{"formula": "monoclinic Tl2CeP2S7", "sg": "P21/c, no. 14", "xc": "rVV10", "cell volume per atom [Å³/atom]": 25.6, "experiment": "volume = 25.06 Å³/atom (175 K, diffraction)"}